{"compound": "3R-NbS2", "method": "PBE+D3(BJ)", "cell volume per atom [Å3/atom]": 18.5}
{"compound": "LaOI", "space_group": "P4/nmm", "method": "LDA", "cell volume per atom [Å3/atom]": 24.6, "lab value": "volume = 26.12 Å³/atom (diffraction)"}
{"compound": "Al12AgAu3 intermetallic", "space_group": "Im-3m", "method": "EAM (force field)", "cell volume per atom [Å3/atom]": 16.8}
{"compound": "GaAl3AsSb3", "space_group": "R3m", "method": "PBE", "cell volume per atom [Å3/atom]": 28.5}